Calculated properties

With r2SCAN, we obtain for aluminum chloride [No. 12] a heat of formation of -1.78 eV/atom. As measured, it has a formation enthalpy of -704.3 kJ/mol (298.15 K, evaluated thermochemical table).
With r²SCAN+rVV10, we obtain for RbYTe2 [No. 166] a heat of formation of -1.66 eV/atom.
Calculations on Zr2RuGa3 [No. 194] with r2SCAN yield a heat of formation of -0.65 eV/atom.
With r2SCAN, we obtain for HfZrAs [No. 58] a heat of formation of -1.00 eV/atom.
Calculations on Sc4CoGe8 [No. 25] with PBEsol yield a heat of formation of -0.63 eV/atom.
Calculations on YMg16Al12 [No. 217] with r2SCAN yield a heat of formation of -0.07 eV/atom.
Calculations on TaMoS4 [No. 6] with r²SCAN+D4 yield a heat of formation of -1.10 eV/atom.
With r2SCAN, we obtain for Ba3Cu4As4 [C2/m] a heat of formation of -0.76 eV/atom.
With HSE06, we obtain for PbGaO(BO3) [Pnma] a heat of formation of -1.96 eV/atom.
Calculations on ScZrN2 [R-3m] with r2SCAN yield a heat of formation of -2.10 eV/atom.
Calculations on CaCoO3 [No. 12] with r2SCAN yield a heat of formation of -1.99 eV/atom.
Calculations on Cs6OCl4 [No. 167] with r2SCAN yield a heat of formation of -1.96 eV/atom.
Calculations on Ti4SiN2 [No. 194] with r2SCAN yield a heat of formation of -1.33 eV/atom.
With r2SCAN, we obtain for Gd2GaSn [No. 38] a heat of formation of -0.79 eV/atom.
With r2SCAN, we obtain for ErLu2Fe9 [R-3m] a heat of formation of -0.05 eV/atom.
With HSE06, we obtain for orthorhombic zinc tantalate a heat of formation of -2.64 eV/atom.
With r2SCAN, we obtain for Cd3Zn12MnSe16 [No. 217] a heat of formation of -0.83 eV/atom.
Calculations on CaCu5In [No. 62] with r2SCAN yield a heat of formation of -0.16 eV/atom.
With r²SCAN+rVV10, we obtain for Ga11WSe30 [No. 1] a heat of formation of -0.41 eV/atom.
With r2SCAN, we obtain for orthorhombic perovskite PrRhO3 a heat of formation of -2.35 eV/atom. When PrRhO3 (Pnma) is measured, the formation enthalpy is -1176 kJ/mol (extrapolated from measurements at 875 to 1,325 K, at 298 K, from a solid-state electrochemical cell).
With r²SCANh, we obtain for ordered Ca4Ta5.5Nb0.5O19 [No. 3] a heat of formation of -3.19 eV/atom.
With HSE06, we obtain for AgBi5Nb4O18 [No. 8] a heat of formation of -1.93 eV/atom.
With r²SCAN+U, we obtain for Li4Mn3V3Sb2O16 [No. 1] a heat of formation of -2.19 eV/atom.
Calculations on CsCl-type LaTl [No. 221] with r²SCAN+rVV10 yield a heat of formation of -0.55 eV/atom.